First-principles data

DFT (PBEsol) gives In3AlN2As2 in P3m1 a volume of 19.7 Å³ per atom.
HSE06 hybrid DFT gives cubic double perovskite Ba2BiTaO6 a volume of 15.9 Å³ per atom.
r2SCAN meta-GGA predicts that Sr2ZrHfO6 in Fm-3m has a volume of 14.1 Å³ per atom.
r2SCAN meta-GGA gives In5Ga3As5Sb3 in R3m (under biaxial strain of -2.4% in the (0001) plane) a volume of 27.9 Å³ per atom.
DFT (PBEsol) predicts that BaYCu2Ga2 in P-3m1 (-2.4% [1-100] uniaxial strain) has a volume of 21.8 Å³ per atom.
DFT (PBEsol) predicts that In5CuSe6S2 in R3m has a volume of 24.2 Å³ per atom.
HSE06 hybrid DFT gives ScWN3 in C2/m a volume of 12.8 Å³ per atom.
DFT (PBEsol) predicts that Ge5Si4C in Imm2 (under biaxial strain of -0.5% in the (001) plane) has a volume of 18.8 Å³ per atom.
HSE06 hybrid DFT predicts that B2 PdAl in Pm-3m (under biaxial strain of -0.8% in the (001) plane) (remark: doubtful: the k-mesh, or the interpolation on it, may be too coarse) has a volume of 14.2 Å³ per atom.
HSE06 hybrid DFT predicts that Ba3Sn2O7 in Cmmm (-1.6% biaxial strain in the (100) plane) has a volume of 15.6 Å³ per atom.
DFT (PBEsol) gives Sc4AsP3S8Se8 in C2 a volume of 24.1 Å³ per atom.
SevenNet-0 (machine-learned potential) predicts that Mo2Co in I4/mcm has a volume of 14.2 Å³ per atom.
PET-OMat-S+D3(BJ) (machine-learned potential) gives carbonyl sulfide (COS) in R3m (at p = 1 GPa) a volume of 19.1 Å³ per atom.
rVV10 gives C10H4N2S2 in P-1 (under biaxial strain of -1% in the (010) plane) a volume of 12.1 Å³ per atom. In the lab, unstrained C10H4N2S2 (P-1) shows a volume of 12.78 Å³/atom (173 K, diffraction).
rev-vdW-DF2 gives Ca2PbCl6 in P-31m (+0.75% biaxial strain in the (0001) plane) a volume of 29.1 Å³ per atom.
r2SCAN meta-GGA predicts that CuSbAs2 in I-42d (under biaxial strain of -1.5% in the (001) plane) has a volume of 23.9 Å³ per atom.
MACE-MPA-0 (machine-learned potential) predicts that Ta5Ni in P4/mmm has a volume of 17.0 Å³ per atom.
DFT (PBEsol) gives Ti2CrPt9 in P4/mmm (under biaxial strain of -2% in the (110) plane) a volume of 14.4 Å³ per atom.
DFT-LDA predicts that Sc2Ru3Co in R-3m has a volume of 14.7 Å³ per atom.
DFT-LDA gives RuIrCu2Al2 in Fmm2 a volume of 13.0 Å³ per atom.
r2SCAN meta-GGA gives Sr3SiO in Pnma (+2.4% biaxial strain in the (001) plane) a volume of 26.6 Å³ per atom. In the lab, unstrained Sr3SiO (Pnma) shows a volume of 25.54 Å³/atom (diffraction).
r2SCAN meta-GGA predicts that ZrW2NbC4 in C2/m (under biaxial strain of +2.4% in the (001) plane) has a volume of 11.6 Å³ per atom.
SOGGA gives AgAu5Sn4Sb4 in P-1 (at p = 4 GPa) a volume of 22.4 Å³ per atom.
r2SCAN meta-GGA predicts that L12 TiCo3 (+2.4% [111] uniaxial strain) (remark: doubtful) has a volume of 11.7 Å³ per atom. Experimentally, unstrained TiCo3 (Pm-3m) has a volume of 11.38 Å³/atom (diffraction).
r²SCAN+D4 gives carbon dioxide (CO2) in P42/mnm (at p = 2 GPa) a volume of 12.0 Å³ per atom. As measured, CO2 (Pa-3) at ambient pressure has a volume of 14.82 Å³/atom (150 K, diffraction).
PET-OMAD-S (machine-learned potential) gives ordered In0.375Ga0.625As in R3m (R3m site ordering, fraction of unlike pairs = 38%) a volume of 24.8 Å³ per atom.
MACE-MPA-0 (machine-learned potential) predicts that AlB3As4 in R3m (+1% [1-100] uniaxial strain) has a volume of 15.9 Å³ per atom.
SevenNet-l3i5 (machine-learned potential) gives Sr2ZrBiO6 in P21/c a volume of 15.2 Å³ per atom.
rVV10 predicts that C5H13Cl3N2Zn in P21 has a volume of 10.7 Å³ per atom. In the lab, it shows a volume of 11.21 Å³/atom (293 K, diffraction).
SevenNet-l3i5 (machine-learned potential) predicts that NaCu2VS4 in P-42m has a volume of 24.6 Å³ per atom.
PET-OMat-S (machine-learned potential) predicts that WMg6 in Fm-3m has a volume of 21.8 Å³ per atom.
DFT-LDA predicts that TiSSe in I212121 (+2% [010] uniaxial strain) has a volume of 24.1 Å³ per atom.